DFT results

AgCuS in Cmcm / r2SCAN+D3(BJ)+SOC / calculated largest eigenvalue gap in the neighborhood of the Fermi level 0.404 eV / calculated energy of the lowest unoccupied state relative to the highest occupied state 0.404 eV [experimental value: AgCuS (room-temperature orthorhombic (beta), Cmc21): band gap 1.25 eV (powder, 300 K, diffuse reflectance)]
Sn4ZrS4Se6 in P3m1, P atom occupying a Se lattice site (site 4 of 6), 1 in every 18 substituted / r2SCAN+D3(BJ)-ATM (remark: doubtful: the moment doesn't fit the electron count, so bands are partly filled on this k-mesh) / net spin magnetic moment per cell 0.750 μB / maximum local spin moment 0.181 μB
A15 Cr3Si, Hf atom occupying a Cr lattice site, 1 in every 24 substituted / r2SCAN+rVV10 / density of states N(E) averaged over approximately E_F ± 0.4 eV 0.628 states/eV per atom
Sc3ZnGa2 in P4/mmm, neutral Ga-on-Zn antisite, 24-atom cell, from the pure elements / rVV10 (remark: doubtful: it includes the strain energy of another functional's geometry) / energy of formation -0.4 eV